{"formula": "RbSbTe2", "sg": "R-3m, No. 166", "xc": "DFT (PBEsol)", "remark": "doubtful", "directionally averaged hole effective mass (harmonic mean) [m_e]": 0.849}
{"formula": "Cd3PbSeTe3", "sg": "Pmm2, No. 25", "xc": "HSE06 hybrid DFT", "computed min. direct gap [eV]": 2.229}
{"formula": "CrCu5", "sg": "Cmmm", "xc": "PET-OMat-S (machine-learned potential)", "remark": "not the ground state", "Hill-averaged shear modulus G_H [GPa]": 49.09, "Young's modulus (Voigt–Reuss–Hill average) [GPa]": 130.6, "Hill-averaged Poisson ratio": 0.330, "speed of sound (longitudinal, polycrystalline) [km/s]": 4.818, "transverse wave speed c_T in a polycrystalline solid [km/s]": 2.428, "elastic Debye temperature θ_D [K]": 351.3}
{"formula": "Sn4YZr", "sg": "F-43m, No. 216", "xc": "PET-MAD-S 1.6 (machine-learned potential)", "volume per atom [Å³ per atom]": 25.0}
{"formula": "Cr3FeW2", "sg": "Amm2, No. 38", "case": "using the W2Cr3Mo cell parameters", "xc": "DFT-LDA", "computed electronic band gap [eV]": 0.00}
{"formula": "ordered Ge0.625Si0.375", "sg": "R3m, No. 160", "case": "uniaxial strain ∥ [11-20]: +2.4%", "xc": "HSEsol", "volume per atom [Å³ per atom]": 21.6}
{"formula": "AlGa2N4Sc", "sg": "Pmm2, No. 25", "xc": "DFT (PBEsol)", "transverse wave speed c_T in a polycrystalline solid [km/s]": 3.989, "elastic Debye temperature θ_D [K]": 583.5}
{"formula": "HgZn3S4", "sg": "P-43m", "xc": "r2SCAN meta-GGA", "computed electronic band gap [eV]": 1.74}
{"formula": "GaIn4As5", "sg": "Imm2", "xc": "r2SCAN meta-GGA", "formation enthalpy [eV atom⁻¹]": -0.40}
{"formula": "ordered In2Se2.5S0.5", "sg": "Cm, No. 8", "xc": "r2SCAN+D3(BJ)", "cell length a [Å]": 18.92, "b [Å]": 3.909, "c lattice constant [Å]": 6.926, "mass density [g/cm^3]": 5.779, "mean NN distance [Å]": 2.608, "β angle of the conventional unit cell [deg]": 96.05}
{"formula": "AgRh2Ti3", "sg": "P4/mmm, No. 123", "xc": "r2SCAN meta-GGA", "formation enthalpy [eV atom⁻¹]": -0.51}
{"formula": "ordered GeS0.75Te0.25", "sg": "C2/m, No. 12", "xc": "rSCAN", "remark": "doubtful: it includes the strain energy of another functional's geometry", "formation enthalpy [eV atom⁻¹]": -0.08}
{"formula": "B3PAsSb", "sg": "Imm2", "case": "at 6 GPa", "xc": "DFT (PBEsol)", "computed min. direct gap [eV]": 0.433}
{"formula": "Al2BaO9Sr2Zr", "sg": "P-3m1, No. 164", "xc": "DFT (PBEsol)", "DOS near E_F (about ±0.4 eV) [states/eV per atom]": 0.632, "Hill-averaged shear modulus G_H [GPa]": 80.80, "Young's modulus (Voigt–Reuss–Hill average) [GPa]": 206.6, "c11 [GPa]": 262.4, "c12 [GPa]": 104.2, "c13 [GPa]": 100.8}
{"formula": "titanite-type CaO5Si2", "xc": "DFT (PBEsol)", "lowest Γ-point phonon frequency excluding acoustic modes (imaginary reported as negative) [1/cm]": 110.6, "average high-frequency dielectric constant": 3.324, "static refractive index n(0) averaged over directions": 1.823}
{"formula": "As2CaNi2", "sg": "P-3m1, No. 164", "xc": "DFT (PBEsol)", "ab-plane electron-phonon resistivity at room temperature [μΩ-cm]": 14.30, "phonon-induced electrical resistivity in the c direction at room temperature [μΩ-cm]": 33.14, "e-ph coupling constant": 0.359, "electron MFP at room temperature [nm]": 7.412}
{"formula": "MnPt5", "sg": "Cmmm, No. 65", "case": "-1% biaxial strain parallel to (010)", "xc": "SCAN+rVV10", "DOS near E_F (about ±0.2 eV) [states/eV per atom]": 0.751, "spin polarisation near the Fermi level [%]": 19.99, "maximum local spin moment [Bohr magnetons]": 4.092}
{"formula": "NbTiSi", "sg": "I4/mmm", "case": "on the lattice of ZrTiSi", "xc": "DFT (PBEsol)", "lowest Γ-point phonon frequency excluding acoustic modes (imaginary reported as negative) [1/cm]": 107.3}
{"formula": "BIn2P3", "sg": "I-4m2, No. 119", "case": "uniaxial strain ∥ [001]: +3%", "xc": "HSE06 hybrid DFT", "computed min. direct gap [eV]": 1.087}
{"formula": "Rb2V2Br3Cl3", "sg": "Pm", "xc": "DFT (PBEsol)", "remark": "not the ground state", "maximum zone-centre vibrational frequency of the computational cell [1/cm]": 324.2}
{"formula": "BaCoO6Si", "sg": "P312, No. 149", "xc": "MN15-L", "remark": "not the ground state", "magnetic moment per atom [μ_B/atom]": 0.33}
{"formula": "AgAu4Hf", "sg": "C2/m, No. 12", "xc": "vdW-DF2", "formation enthalpy [eV atom⁻¹]": -0.28}
{"formula": "Mg3PBr3", "sg": "Pm", "case": "on the lattice of Mg3PCl3", "xc": "HSE06 hybrid DFT", "computed electronic band gap [eV]": 2.93}
{"formula": "CN3TaZr3", "sg": "Pmm2, No. 25", "xc": "PET-OMat-S (machine-learned potential)", "lowest Γ-point phonon frequency excluding acoustic modes (imaginary reported as negative) [1/cm]": 98.93}
{"formula": "AsBi3S2Se4", "sg": "Cm, No. 8", "xc": "HSEsol", "computed min. direct gap [eV]": 0.774}
{"formula": "AlLiMgZn3", "sg": "R3m, No. 160", "xc": "r2SCAN meta-GGA", "mass density [g/cm^3]": 4.362, "mean NN distance [Å]": 2.719, "avg. distance from Mg to its 16 NNs [Å]": 3.056, "avg. distance from Li to its 16 NNs [Å]": 3.055}
{"formula": "ZrV2S3Se3", "sg": "P3m1", "xc": "HSE06+D3(BJ)", "remark": "doubtful: it includes the strain energy of another functional's geometry", "formation enthalpy [eV atom⁻¹]": -1.18}
{"formula": "AgAs2Ca2Cu", "sg": "P-6m2, No. 187", "case": "using the Sr2AgCuAs2 cell parameters", "xc": "r2SCAN meta-GGA", "mean NN distance [Å]": 2.795, "mean Ca-site bond distance (CN = 12) [Å]": 3.309}
{"formula": "Co2HfGa", "sg": "P4/mmm", "case": "-1.5% biaxial strain in the (001) plane", "xc": "r2SCAN meta-GGA", "out-of-plane strain normal to (001) [%]": 1.767}
{"formula": "In", "sg": "R-3m, No. 166", "expt.": "In (I4/mmm): volume 25.49 Å³/atom (diffraction)", "xc": "DFT (PBEsol)", "volume per atom [Å³ per atom]": 25.6}
{"formula": "Ca3O4V", "sg": "P2/c, No. 13", "xc": "HSE06 hybrid DFT", "formation enthalpy [eV atom⁻¹]": -2.85}
{"formula": "LaS4Tl2Y", "sg": "P2/m, No. 10", "case": "+1.6% biaxial strain parallel to (001)", "xc": "MACE-MPA-0 (machine-learned potential)", "volume per atom [Å³ per atom]": 28.8}